Ag$_{3}$CuS$_{2}$ (I4$_{1}$/a) by mTASK (remark: doubtful: the result may have an error that comes from the set-up or the analysis) → CBM effective mass 0.58 m₀
Pb2AlNbO6 (Fm-3m) by r2SCAN (remark: doubtful) → CBM effective mass 0.67 m₀
monoclinic C₁₂H₈AgN₅O₃ (C2) by HSE06+D3(BJ) → CBM effective mass 2.90 m₀
FeGa3 (P42/mnm), +4.5% shear strain between [100] and [001] by GLLB-SC → CBM effective mass 1.14 m₀
BrI$_{2}$ (C2), uniaxial strain ε = -0.5% along [100] by SOGGA → CBM effective mass 0.72 m₀
LuAgMo2O8 (P-3m1), at 10 GPa by r²SCAN+SOC → CBM effective mass 1.71 m₀
cubic CdSe (F-43m), +2.4% (110) biaxial strain, out-of-plane dimension fixed by HSE12s → CBM effective mass 0.11 m₀; vs experiment: CdSe (F-43m): electron mass = 0.119 m_e (film, doped, 10.5 nm, 4.2 K, cyclotron resonance)
ordered Sr$_{0.75}$Ca$_{0.25}$S (P4/mmm) by mBEEF (remark: doubtful) → CBM effective mass 0.45 m₀
C$_{5}$N$_{4}$ (R3c) by mTASK (remark: doubtful) → CBM effective mass 3.93 m₀
AlHgScSe$_{2}$Te$_{2}$ (C2), constrained to the HgAlGaSe$_{2}$Te$_{2}$ lattice by r2SCAN → CBM effective mass 0.24 m₀
H$_{8}$N$_{2}$S$_{2}$Sn$_{4}$ (C2/c) by r²SCAN+rVV10 → CBM effective mass 0.67 m₀
Cd$_{2}$HgMg$_{3}$Te$_{6}$ (Cm) by vdW-DF2 → CBM effective mass 0.09 m₀